Simulation summary

* trigonal AgMnSe2 in P-3m1: HSE calculated band-gap energy 0.0 eV
* Nb9SeS8 in Cc, middle pair: SCAN+rVV10 density of states within about 0.4 eV of the Fermi energy 0.592 states/eV per atom
* tetragonal FeNbNi2 in I4/mmm: r²SCAN density of states within about 0.2 eV of the Fermi energy 0.603 states/eV per atom, mean Fermi velocity ⟨vF⟩ 3.525 10⁵ m/s, spin polarisation near the Fermi level -49.55 %, largest atomic spin magnetic moment 2.350 μB
* tetragonal PdSe (palladium monoselenide) in P42/m: PET-MAD-S 1.6 (machine-learned potential) E_f -0.4 eV/atom
* orthorhombic BaMg5Pt2 (100) surface in Immm, 10.8 Å thick: GGA-PBEsol workfunction 3.4 eV
* tetragonal CuIn4Ir in P4/mmm: r²SCAN+D3(BJ)-ATM+SOC (remark: doubtful) IrIn2–CuIn2 mixing energy (Fm-3m endmembers as reference) -6.834 meV atom⁻¹
* orthorhombic Ga3N2P in Imm2: GGA-PBEsol E_f -0.4 eV/atom
* trigonal Sn4Te5 in P-3m1, S on the Te site (S_Te) (site 1 of 3), with 5% sulfur: rev-vdW-DF2 density of states within about 0.4 eV of the Fermi energy 0.510 states/eV per atom
* orthorhombic HfSiTa in Ima2: N12 density of states within about 0.4 eV of the Fermi energy 0.507 states/eV per atom
* monoclinic HKO in P21/c, Na on the K site (Na_K), 1-in-24 replacement: r²SCAN+D3(BJ) ΔE_sub 0.3 eV
* monoclinic Pb7S3Se4 in Cm, As on the Se site (As_Se) (site 1 of 4), 1-in-12 replacement: GGA-PBEsol (remark: doubtful) ΔE_sub 1.7 eV
* Ag2Al2Se3S in C2: GGA-PBEsol shear modulus (VRH average) 17.09 GPa, Young's modulus (Voigt–Reuss–Hill average) 45.52 GPa, max. Γ phonon freq. (computed cell) 411.8 1/cm, AgAlS2–AgAlSe2 mixing energy (I-42d endmembers as reference) 2.443 meV atom⁻¹, Hill-averaged Poisson ratio 0.332, longitudinal wave velocity of the polycrystalline aggregate 3.744 km/s
* rhombohedral Al8Hf3Nb in R3m, neutral antisite Nb on the Al sublattice (Nb_Al) (site 2 of 4), 48-atom simulation cell: r²SCAN+SOC density of states within about 0.4 eV of the Fermi energy 0.385 states/eV per atom
* tetragonal As4Ga3In2Sb in I-4m2, neutral antisite Ga on the In sublattice (Ga_In), 30-atom simulation cell: r²SCAN average outward displacement of the defect's nearest neighbors -0.140 Å, maximum host-atom displacement 0.150 Å
* monoclinic Hf2S3Te in C2/m, 2D form, layer count 4: r²SCAN-L calculated band-gap energy 0.2 eV
* tetragonal BeLi2SiTe4 in I-4, Mg on the Be site (Mg_Be), 1-in-4 replacement: HSE calculated largest eigenvalue gap in the neighborhood of the Fermi level 2.281 eV, calculated energy gap between occupied and unoccupied states 2.281 eV
* triclinic NiSc5 in P-1: r²SCAN unit cell dimension a 3.315 Å, lattice parameter b 5.799 Å, c-axis length 7.666 Å, volumetric mass density 3.595 g/cm³, ⟨dNN⟩ 2.794 Å, average nearest-neighbor distance around Ni (CN = 8) 2.744 Å
* tetragonal Fe2Se2Tl in I4/mmm: HSE12s largest atomic spin magnetic moment 3.311 μB
* cubic NbTi in Pm-3m: r²SCAN cell volume per atom 17 Å³/atom
* TiSi2-type Al2Ru, In on the Ru site (In_Ru), 1-in-8 replacement: MS0 (remark: doubtful: it includes the strain energy of another functional's geometry) ΔE_sub 5.0 eV
* cubic RuTiV2 (110) surface in F-43m, 8.5 Å thick: r²SCAN surface energy γ 2.6 J m-2
* cubic CrH6Rb3 in Fm-3m, neutral Rb vacancy (V_Rb) (12-fold site), 40-atom simulation cell: GGA-PBEsol average outward displacement of the defect's nearest neighbors 0.213 Å, maximum host-atom displacement 0.276 Å
* Pb4SnSe5 in C2/m, (110) surface, 8.1 Å film: DFT-LDA EA 4.0 eV
* cubic perovskite cesium cadmium trichloride, neutral Cs vacancy (V_Cs), 35-atom simulation cell: HSE calculated largest eigenvalue gap in the neighborhood of the Fermi level 3.043 eV, calculated energy gap between occupied and unoccupied states 0.000 eV [measured: undoped CsCdCl3 (P63/mmc): optical gap = 4.75 eV (optical absorption)]